Cd1 N5 Si2 Ti2 (R-3m) was studied in r²SCAN+rVV10, where its volume per atom equals 12 Å3/atom. Be1 C5 La1 (Amm2) was studied in r²SCAN, where its volume per atom equals 12 Å3/atom. Be2 K1 Pt2 (I4/mmm) was studied in r²SCAN, where its volume per atom equals 20 Å3/atom. Within r²SCAN+rVV10, C1 Tc2 (P-3m1) is found to have a volume per atom of 11 Å3/atom. Al2 B1 C1 (R-3m) was studied in r²SCAN, where its volume per atom equals 13 Å3/atom. Ba2 Mg2 O12 Sb2 W1 (C2/m) was studied in r²SCAN, where its volume per atom equals 15 Å3/atom. Within r²SCAN, C1 Rh3 Sc1 (Pm-3m) is found to have a volume per atom of 14 Å3/atom. Within r²SCAN, Mg3Cu2Sn3 (Imm2) is found to have a volume per atom of 22 Å3/atom. LiHf2N3 (Cmcm) was studied in PBE, where its volume per atom equals 13 Å3/atom. Sb1 Te1 Th1 (Immm) was studied in r²SCAN+rVV10, where its volume per atom equals 33 Å3/atom. Within HSE06, cubic perovskite AgMgF3 (Pm-3m) is found to have a volume per atom of 12 Å3/atom. Within HSE06, Ca2 O4 Ti1 (Pbam) is found to have a volume per atom of 12 Å3/atom. Within r²SCAN, Cu3 La3 P4 (I-43d) is found to have a volume per atom of 20 Å3/atom. Na3 Ra1 (P6_3/mmc) was studied in r²SCAN, where its volume per atom equals 49 Å3/atom. titanium diphosphide (TiP2) (C2/m) was studied in PBEsol, where its volume per atom equals 15 Å3/atom. Bi1 Li2 Sc1 (Fm-3m) was studied in PBEsol, where its volume per atom equals 19 Å3/atom. Mo1 Ti1 (Fd-3m) was studied in r²SCAN, where its volume per atom equals 16 Å3/atom. Within r²SCAN, Be2 Pd1 Rh1 (Cmcm) is found to have a volume per atom of 11 Å3/atom. SiS2-type beryllium diiodide was studied in r²SCAN+rVV10, where its volume per atom equals 34 Å3/atom. In experiments on BeI2 (Ibam), the volume is 34.29 Å³/atom (diffraction). Within r²SCAN+rVV10, Lu1 S2 Tl1 (R-3m) is found to have a volume per atom of 25 Å3/atom. bismuth orthoarsenate (BiAsO4) (P4/nbm) was studied in r²SCAN, where its volume per atom equals 13 Å3/atom. Measurements on BiAsO4 (P21/c) find a volume of 13.35 Å³/atom (diffraction). anhydrous lithium hydroxide (LiOH) (P4/nmm) was studied in r²SCAN+rVV10, where its volume per atom equals 9 Å3/atom. Measurements on it find a volume of 9.08 Å³/atom (diffraction). F2 Mo1 O6 Zr2 (Cmm2) was studied in r²SCAN+rVV10, where its volume per atom equals 13 Å3/atom. Within r²SCAN, LuAgS2 (Pnma) is found to have a volume per atom of 22 Å3/atom.